{"formula": "AcSbTe", "sg": "P4/nmm", "xc": "r2SCAN", "formation enthalpy [eV atom⁻¹]": -1.48}
{"formula": "potassium gold phosphide (K2AuP)", "sg": "Cmcm", "xc": "PBE", "cell volume per atom [Å³ per atom]": 29.1, "expt.": "volume 27.90 Å³/atom (diffraction)"}
{"formula": "thulium nickel boride (Tm3Ni7B2)", "sg": "R-3m", "xc": "PBE", "cell volume per atom [Å³ per atom]": 13.1}
{"formula": "rubidium manganese arsenide (RbMn4As3)", "sg": "P4/mmm", "xc": "r2SCAN+rVV10", "mass density [g cm⁻³]": 4.96, "ΔE vs. competing phases [meV atom⁻¹]": -52, "E_coh [eV atom⁻¹]": 3.54}
{"formula": "palladium gold fluoride (PdAuF5)", "sg": "P-1", "xc": "HSE06", "formation enthalpy [eV atom⁻¹]": -1.20}
{"formula": "Tl2ZnSiSe4", "sg": "I-42m", "xc": "r2SCAN+rVV10", "net magnetization [μB per atom]": 0.00}
{"formula": "potassium copper chloride (KCuCl2)", "sg": "C2/m", "xc": "r2SCAN+rVV10", "cell volume per atom [Å³ per atom]": 26.7}
{"formula": "Li2TcBr6", "sg": "P312", "xc": "r2SCAN+rVV10", "formation enthalpy [eV atom⁻¹]": -1.07}